With r2SCAN meta-GGA, we obtain for RuIr3BeSi2 (Pnma) an E_f of -0.6 eV per atom.
Calculations on LiSc3Se4 (R-3m) with r2SCAN meta-GGA yield an E_f of -1.8 eV per atom.
Calculations on Pb5GaY2 (P4/mmm) with r2SCAN meta-GGA yield an E_f of -0.4 eV per atom.
Calculations on aluminium oxyfluoride (AlOF) (Cmmm) with r2SCAN meta-GGA yield an E_f of -3.4 eV per atom.
With r2SCAN meta-GGA, we obtain for HfGeI6 (R3) an E_f of -0.8 eV per atom.
With r2SCAN+U, we obtain for FeBa2KGe2O8 (P-3m1) an E_f of -2.3 eV per atom.
Calculations on LaBaN4 (C2) with r2SCAN meta-GGA yield an E_f of -0.8 eV per atom.
With HSE06+D3, we obtain for AlLiP2S6 (P-31c) an E_f of -0.8 eV per atom.
Calculations on Re3ON (R-3m) with r2SCAN meta-GGA yield an E_f of -0.4 eV per atom.
With r2SCAN+rVV10, we obtain for GaAgGeSe4 (I-4) an E_f of -0.4 eV per atom.
With DFT (PBEsol), we obtain for Ir5SiB2 (I4/mcm) an E_f of 0.0 eV per atom.
Calculations on Co20TaHf2B6 (Fm-3m) with r2SCAN meta-GGA yield an E_f of -0.2 eV per atom.
Calculations on Al9In6Ca5 (R-3m) with r2SCAN meta-GGA yield an E_f of -0.2 eV per atom.
Calculations on SnMgScLi2Sb (R3m) with HSE06 hybrid DFT yield an E_f of -0.6 eV per atom.
With rev-vdW-DF2, we obtain for Tl2HF3 (Immm) an E_f of -1.8 eV per atom.
Calculations on VNi13O16 (P4/mmm) with r2SCAN+U yield an E_f of -1.3 eV per atom.
Calculations on Sn3GeO4 (R3) with r2SCAN+rVV10 yield an E_f of -1.3 eV per atom.
With r2SCAN+U, we obtain for NpNa4O5 (I4/m) an E_f of -2.4 eV per atom. In the lab, NpNa4O5 (I4/m) shows a formation enthalpy of -2300 kJ/mol (298.15 K, solution calorimetry).
Calculations on CaRbI3 (Pnma) with r2SCAN+rVV10 yield an E_f of -1.8 eV per atom.
Calculations on Hf4Co4SnSb3 (P-43m) with r2SCAN meta-GGA yield an E_f of -0.6 eV per atom.
With r2SCAN meta-GGA, we obtain for MgEuSr2Si2O8 (P21/c) an E_f of -3.2 eV per atom.
With r2SCAN meta-GGA, we obtain for Ga2Pd6O9 (P2/m) an E_f of -1.0 eV per atom.
With r2SCAN+rVV10, we obtain for Ba3Sb (C2/m) an E_f of -0.8 eV per atom.
With r2SCAN meta-GGA, we obtain for NiMg6C3 (Ia-3) an E_f of 0.6 eV per atom.
With r2SCAN meta-GGA, we obtain for Ag6MgY2 (I4/mmm) an E_f of -0.2 eV per atom.
With r2SCAN+rVV10, we obtain for Ru2TiSn (I4/mmm) an E_f of -0.6 eV per atom.
Calculations on Sc5N4H (I4/m) with r2SCAN meta-GGA yield an E_f of -1.8 eV per atom.
With r2SCAN+rVV10, we obtain for Sn2Li2Te3 (R-3m) an E_f of -0.6 eV per atom.
With r2SCAN meta-GGA, we obtain for SrCu4As3 (P4/mmm) an E_f of -0.4 eV per atom.
With r2SCAN+rVV10, we obtain for Bi2SnNa3 (C2/m) an E_f of -0.3 eV per atom.
With r2SCAN+U+rVV10, we obtain for MoCrF6 (R-3) an E_f of -2.9 eV per atom.
With r2SCAN meta-GGA, we obtain for Co3VTi2BaSb4 (R3m) an E_f of -0.6 eV per atom.